Computed values

hcp Au (P63/mmc); r2SCAN; theoretical band gap E$_g$ 0.00 eV; vs observed: Au (Fm-3m): band gap = 0 eV (a metal, no gap)
tetragonal HfAuIn (P4/nmm, #129); PET-MAD-S 1.6 (machine-learned potential); enthalpy of formation -0.33 eV per atom